Simulation summary

Experiment gives BaSi2 (P-3m1) a volume of 25.20 Å³/atom (diffraction). BaSi2 in P4332 was studied in r2SCAN, where its V/N equals 25.5 Å^3/atom.
When AgCuO2 (P21/c) is measured, the volume is 11.88 Å³/atom (diffraction). Within MACE-MPA-0 (machine-learned potential), AgCuO2 in P21/c is found to have a V/N of 12.4 Å^3/atom.
Within PET-OMat-S (machine-learned potential), Ta₂NbAg₆ in R3̄m, rhombohedral is found to have a V/N of 17.5 Å^3/atom.
Within PBEsol, MnFe3Co3 in R3m is found to have a V/N of 10.4 Å^3/atom.
Na₃VTe₄ in R3m, rhombohedral was studied in r2SCAN, where its V/N equals 31.0 Å^3/atom.
Within PET-OMat-S (machine-learned potential), CaZn₂AlSi in Imm2, orthorhombic is found to have a V/N of 18.7 Å^3/atom.
CsK₂CdF₅ in Immm, orthorhombic was studied in r2SCAN, where its V/N equals 19.4 Å^3/atom.
La6RuTe5 in C2/m was studied in PET-OMat-S (machine-learned potential), where its V/N equals 33.6 Å^3/atom.